Computed values

- ordered Cd<sub>0.875</sub>Zn<sub>0.125</sub>S (No. 38): DFT-LDA calculated widest gap near the Fermi level 0.838 eV, calculated gap between filled and empty levels 0.838 eV
- CmO<sub>2</sub> (No. 225), tantalum replacing Cm (TaCm), 1/8 substitution: HSE06 hybrid DFT net spin moment of the cell 43 μB, largest spin moment on one atom 6.357 μB
- Co<sub>8</sub>Pd (No. 139), neutral missing cobalt atom (VCo) (next to 11 Co and 1 Pd), 27 atoms per supercell: r2SCAN meta-GGA density of states within about 0.4 eV of the Fermi level 0.788 states/eV per atom, spin polarisation near the Fermi level -68.91 %, net spin moment of the cell 44.14 μB, largest spin moment on one atom 2.024 μB
- MgYAu<sub>2</sub> (No. 123), (110)-oriented surface, 7.2 Å thin film: DFT (PBEsol) calculated band gap 0.00 eV
- LiTlSSe (No. 24), neutral missing sulfur atom (VS), relative to the pure elements, supercell of 32 atoms: HSE06 hybrid DFT formation energy 1.41 eV
- Sc<sub>5</sub>RuAl<sub>4</sub> (No. 123), (110)-oriented surface, 9.3 Å thin film: DFT-LDA density of states within about 0.2 eV of the Fermi level 0.670 states/eV per atom
- MoFe<sub>4</sub> (No. 87), (110)-oriented surface, 4.5 Å thin film: DFT (PBEsol) density of states within about 0.2 eV of the Fermi level 1.179 states/eV per atom, spin polarisation near the Fermi level -40.76 %, largest spin moment on one atom 2.558 μB
- Y<sub>6</sub>GeTe<sub>3</sub>Se<sub>2</sub> (No. 12), (010)-oriented surface, 6.2 Å thin film: HSE06 hybrid DFT calculated band gap 0.00 eV
- Cd<sub>5</sub>HgS<sub>3</sub>Se<sub>3</sub> (No. 8): r2SCAN meta-GGA hole mass (harmonic mean over directions) 0.278 m_e
- Mg2CdZnSe4 (Cm), (010) surface, 4.2 Å film: DFT (PBEsol) ionization energy 6.18 eV
- TiGeO<sub>4</sub> (No. 88): DFT (PBEsol) shear modulus (Hill average) 58.91 GPa, Young's modulus (Hill average) 161.9 GPa, elastic constant C11 465.9 GPa, elastic constant C12 176.3 GPa, elastic constant C13 123.0 GPa, elastic constant C33 258.8 GPa
- Zr<sub>6</sub>Ti<sub>12</sub>O (No. 166): HISS calculated band gap 0.00 eV
- Zr<sub>2</sub>Ti<sub>2</sub>C<sub>3</sub> (No. 12), (010)-oriented surface, 4.8 Å thin film: vdW-DF3-opt1 work function 3.49 eV
- Hf<sub>2</sub>ZrVSe<sub>8</sub> (No. 10): BEEF-vdW density of states within about 0.4 eV of the Fermi level 0.355 states/eV per atom, spin polarisation near the Fermi level 65.30 %, largest spin moment on one atom 1.420 μB
- PbCdSn<sub>2</sub>Te<sub>4</sub> (No. 2), antimony replacing tin (SbSn), 1/8 substitution: HSE06 hybrid DFT (remark: doubtful: the cells may differ in a second way, such as a distortion that only some of them made, so their differences needn't come from the stated change) calculated widest gap near the Fermi level 0.304 eV
- Sc2PdAu (P4/mmm), Lu substituting for Sc, 1 in 16: HSE12s density of states within about 0.4 eV of the Fermi level 0.529 states/eV per atom
- Zr<sub>3</sub>O (No. 182), (11-20)-oriented surface, 11.2 Å thin film: SevenNet-0 (machine-learned potential) surface energy 1.85 J/m²
- In2Ga2Al3N7 (R3m): DFT (PBEsol) formation energy -0.70 eV per atom
- ZnGa<sub>4</sub>Al<sub>5</sub> (No. 10), (110)-oriented surface, 8.1 Å thin film: r2SCAN meta-GGA surface energy 0.74 J/m²
- PtPdAuBi (F-43m), Pb substituting for Bi, 1 in 8: DFT (PBEsol) substitution energy 0.09 eV
- niobium trisulfide-I: HSE06+D3(BJ) calculated widest gap near the Fermi level 0.990 eV, calculated gap between filled and empty levels 0.990 eV; vs observed: band gap = 1.0 eV (photoconduction edge)
- rock-salt InSe (Fm-3m), Ca substituting for In, 1 in 16: r2SCAN meta-GGA substitution energy -3.12 eV
- TaNbCo<sub>3</sub>Al<sub>3</sub> (No. 99), neutral tantalum-on-niobium antisite (TaNb), relative to the pure elements, supercell of 32 atoms: r²SCAN+rVV10 (remark: doubtful: it includes the strain energy of another functional's geometry) formation energy 0.17 eV
- HfTi2Ga2 (P4/mbm): PBEsol+DMFT largest lasting moment of a d shell in the paramagnet 0.195 μB, largest instantaneous moment of a d shell 1.652 μB, mass enhancement of the quasiparticles 1.146
- Fe<sub>2</sub>CoNi<sub>4</sub> (No. 139), ruthenium replacing iron (RuFe), 25% Ru substitution: vdW-DF-cx density of states within about 0.4 eV of the Fermi level 1.402 states/eV per atom, spin polarisation near the Fermi level -22.90 %, net spin moment of the cell 13.02 μB, largest spin moment on one atom 2.417 μB
- Rb<sub>5</sub>H<sub>3</sub>Cl<sub>2</sub> (No. 12), (010)-oriented surface, 8.7 Å thin film: r2SCAN meta-GGA (remark: doubtful: the cells may differ in a second way, such as a distortion that only some of them made, so their differences needn't come from the stated change) surface energy 0.23 J/m²
- ordered W<sub>0.75</sub>Mo<sub>0.25</sub>Se<sub>0.75</sub>Te<sub>1.25</sub> (No. 8), iodine replacing selenium (ISe) (site 3 of 3), 1/6 substitution: r²SCAN+rVV10 calculated gap between filled and empty levels 0.000 eV
- carbon dioxide (CO<sub>2</sub>) (No. 5): WC calculated band gap 7.57 eV
- ordered Sc<sub>0.2</sub>In<sub>0.6</sub>Ga<sub>0.2</sub>N (No. 44), (100)-oriented surface, 6.9 Å thin film: HSE06 hybrid DFT (remark: doubtful: the cells may differ in a second way, such as a distortion that only some of them made, so their differences needn't come from the stated change) ionization energy 5.46 eV
- B<sub>5</sub>As<sub>3</sub>Sb<sub>2</sub> (No. 5): TM (remark: doubtful) electron effective mass 0.29 electron masses
- RbBrF6 (R-3m), (11-20) surface, 3.9 Å film: HSE06 hybrid DFT mean distance to the nearest neighbour 1.992 Å, distance between the film's outermost nuclei 2.593 Å, shortest distance between two atoms 1.858 Å
- Hf<sub>5</sub>Ru<sub>4</sub>In (No. 123): HISS density of states within about 0.2 eV of the Fermi level 0.317 states/eV per atom